1. ordered Hf0.5Ti0.5O2 in No. 65: DFT (PBEsol) average volume per atom 11 A^3/atom
2. Ta2Mo2Ge3Si5 in No. 38: DFT (PBE) average volume per atom 15 A^3/atom
3. ordered Si0.5Ge0.25Sn0.25 in No. 6: PET-MAD-S 1.6 (machine-learned potential) average volume per atom 24 A^3/atom
4. B2 CsBr: r2SCAN meta-GGA average volume per atom 40 A^3/atom
5. Al2NP in No. 156, at a pressure of 1.5 GPa: DFT-LDA average volume per atom 15 A^3/atom
6. α-Sn in No. 227: revPBE average volume per atom 37 A^3/atom [measured: volume = 34.19 Å³/atom (diffraction)]
7. Nb5MoC3B3 in No. 156, at a pressure of 7.5 GPa: r2SCAN meta-GGA average volume per atom 11 A^3/atom
8. wurtzite AlP in No. 186: LAK average volume per atom 21 A^3/atom
9. HfO2 in No. 137: SevenNet-0+D3(BJ) (machine-learned potential) average volume per atom 11 A^3/atom [measured: HfO2 (P21/c): volume = 11.53 Å³/atom (diffraction)]
10. GeAs2S2Te2 in No. 8, at a pressure of 6 GPa: PET-OMat-S (machine-learned potential) average volume per atom 23 A^3/atom
11. BaPdO2 in P4/mmm: DFT (PBE) average volume per atom 17 A^3/atom
12. stannite-type Cu2CdSnSe4, +3% uniaxial deformation along [110]: DFT (PBEsol) average volume per atom 24 A^3/atom [measured: unstrained Cu2CdSnSe4 (I-42m): volume = 24.26 Å³/atom (diffraction)]
13. tetragonal InTe: PET-OMAD-S (machine-learned potential) average volume per atom 31 A^3/atom [measured: InTe (Fm-3m): volume = 29.22 Å³/atom (diffraction)]
14. anatase-type SnO2: r2SCAN meta-GGA average volume per atom 14 A^3/atom [measured: SnO2 (P42/mnm): volume = 11.97 Å³/atom (diffraction)]
15. InGa3TeSe3 in No. 156, +3% (0001) biaxial strain: PBE+D3(BJ) average volume per atom 28 A^3/atom
16. Hf2CN in No. 123, -2.4% (001) biaxial strain: revTPSS average volume per atom 11 A^3/atom
17. TeBr2 in No. 136: r²SCAN+D4 average volume per atom 43 A^3/atom
18. Sr2TiMnTe6 in No. 164: MACE-MPA-0 (machine-learned potential) average volume per atom 31 A^3/atom
19. ZnSiN2 in No. 160, at a pressure of 5 GPa: DFT-LDA average volume per atom 10 A^3/atom
20. vacancy-ordered double perovskite Cs2PdI6, -1% uniaxial deformation along [110]: DFT (PBEsol) average volume per atom 39 A^3/atom
21. SrNbO2Se in No. 123, at a pressure of 15 GPa: DFT-LDA average volume per atom 15 A^3/atom
22. Fe3Co2 in No. 123: SevenNet-l3i5 (machine-learned potential) average volume per atom 12 A^3/atom
23. ordered Mg0.75Cd0.25S in No. 215, -1.5% (111) biaxial strain: DFT (PBEsol) average volume per atom 23 A^3/atom
24. Cs2PbZnBr6 in No. 25: BLYP+D3 average volume per atom 38 A^3/atom
25. V6FeAu in Pm-3: DFT (PBEsol) average volume per atom 13 A^3/atom
26. ordered W0.25Mo0.75 in No. 10: PET-MAD-S 1.6 (machine-learned potential) average volume per atom 16 A^3/atom
27. tetragonal LaC2, at a pressure of 4 GPa: SevenNet-0 (machine-learned potential) average volume per atom 16 A^3/atom [measured: LaC2 (I4/mmm) at ambient pressure: volume = 16.95 Å³/atom (diffraction)]
28. Zn3SSe2 in I-4m2, -3% uniaxial strain along [001]: DFT (PBE) average volume per atom 22 A^3/atom
29. A7 Sb, +1% uniaxial deformation along [11-20]: PET-MAD-S 1.6 (machine-learned potential) average volume per atom 32 A^3/atom [measured: unstrained Sb (R-3m): volume = 30.21 Å³/atom (299 K, diffraction)]
30. Fe5Co4Ni in P4/mmm, -1% biaxial strain in the (001) plane: EAM (force field) average volume per atom 11 A^3/atom
31. HfZr2TiSe8 in No. 111: MACE-MPA-0 (machine-learned potential) average volume per atom 24 A^3/atom
32. SrC2-II in C2/c, -3% uniaxial strain along [001]: MACE-MPA-0+D3(BJ) (machine-learned potential) average volume per atom 19 A^3/atom [measured: unstrained SrC2 (C2/c): volume = 19.25 Å³/atom (diffraction)]